{"compound": "ordered In₀.₆Al₀.₄As", "space_group": "Imm2, no. 44", "method": "PET-OMAD-S+D3(BJ) (machine-learned potential)", "volume [Å³/atom]": 25.1}
{"compound": "ordered In₀.₅Ga₀.₅P", "space_group": "P3m1, no. 156", "method": "PET-OMAD-S (machine-learned potential)", "volume [Å³/atom]": 22.8}
{"compound": "ordered Hf₀.₅Ti₀.₅O₂", "space_group": "I4₁/a, no. 88", "method": "r²SCAN+SOC", "volume [Å³/atom]": 10.6}
{"compound": "ordered Si₀.₆₂₅Ge₀.₃₇₅", "space_group": "Cm, no. 8", "method": "r2SCAN", "volume [Å³/atom]": 21.9}
{"compound": "SnSSe", "space_group": "P6₃mc, no. 186", "method": "PET-OMat-S+D3(BJ) (machine-learned potential)", "volume [Å³/atom]": 24.2}
{"compound": "Ta-Mo compound Ta₃Mo", "space_group": "P4/mmm, no. 123", "method": "MACE-MPA-0 (machine-learned potential)", "volume [Å³/atom]": 17.5}
{"compound": "Pb₃Sn₅S₂Se₂Te₄", "space_group": "P1, no. 1", "method": "r2SCAN", "volume [Å³/atom]": 30.4}
{"compound": "CdMgAl4O8", "space_group": "F-43m", "method": "LDA", "volume [Å³/atom]": 9.8}
{"compound": "Bi₃SbTe₆", "space_group": "Pm, no. 6", "method": "PBE+D3", "volume [Å³/atom]": 34.7}
{"compound": "SnHfSiO6", "space_group": "P2", "method": "PBEsol", "volume [Å³/atom]": 20.0}
{"compound": "Fe-Co-Ni compound Fe₂CoNi", "space_group": "Pmmm, no. 47", "method": "EAM (force field)", "volume [Å³/atom]": 11.4}
{"compound": "hexagonal La2O2S", "space_group": "P-3m1", "method": "PBEsol", "volume [Å³/atom]": 19.3, "lab value": "volume = 19.70 Å³/atom (diffraction)"}
{"compound": "YRh2Ge2", "space_group": "I4/mmm", "method": "PET-OMat-S (machine-learned potential)", "volume [Å³/atom]": 17.8, "lab value": "volume = 17.18 Å³/atom (diffraction)"}
{"compound": "Sc-Ta-Re compound ScTa₃Re₂", "space_group": "Imm2, no. 44", "method": "PBE", "volume [Å³/atom]": 18.2}
{"compound": "scandium indium gallium nitride (Sc₃InGaN₅)", "space_group": "R3m, no. 160", "method": "r2SCAN", "volume [Å³/atom]": 11.2}
{"compound": "hafnium nickel silicide (HfNi₂Si₂)", "space_group": "I4/mmm, no. 139", "method": "PET-OMAD-S (machine-learned potential)", "volume [Å³/atom]": 13.3}